| compound | space group | case | method | remark | enthalpy of formation [eV/atom] | measured |
|---|---|---|---|---|---|---|
| TaNi₇ | #139 | - | PET-OMat-S (machine-learned potential) | - | -0.16 | - |
| Ti₂Tl₃ | #43 | - | PET-OMat-S (machine-learned potential) | - | 0.22 | - |
| Tl₃GaAlSb₅ | #44 | - | OFR2 | doubtful: it includes the strain energy of another functional's geometry | 0.02 | - |
| Mg4Nb2O9 | P-3c1 | - | HSE06 hybrid DFT | - | -2.90 | formation enthalpy = -4424 kJ/mol (powder, DSC heat of reaction of MgO with Nb2O5) |
| InSbS₃ | #36 | - | rev-vdW-DF2 | - | -0.49 | - |
| W₂S₂TeSe | #44 | - | HSE06 hybrid DFT | doubtful: it includes the strain energy of another functional's geometry | -0.47 | - |
| Al6N3As2Sb | Cm | - | r2SCAN meta-GGA | - | -0.68 | - |
| Cs₄Pb₂Cl₄IBr₃ | #38 | - | GGA-PBEsol | - | -1.62 | - |
| Mg₂PbZnS₄ | #156 | - | SCAN+rVV10 | - | -1.14 | - |
| KGeBiI₆ | #149 | - | HSE06 hybrid DFT | - | -0.78 | - |
| VPd4Au3 | Fmmm | - | vdW-DF2 | doubtful: it includes the strain energy of another functional's geometry | -0.02 | - |
| La₄Ge₂SSe | #74 | Imma-type order, 62% pairs of dissimilar atoms | HSE06 hybrid DFT | doubtful: it includes the strain energy of another functional's geometry | -1.66 | - |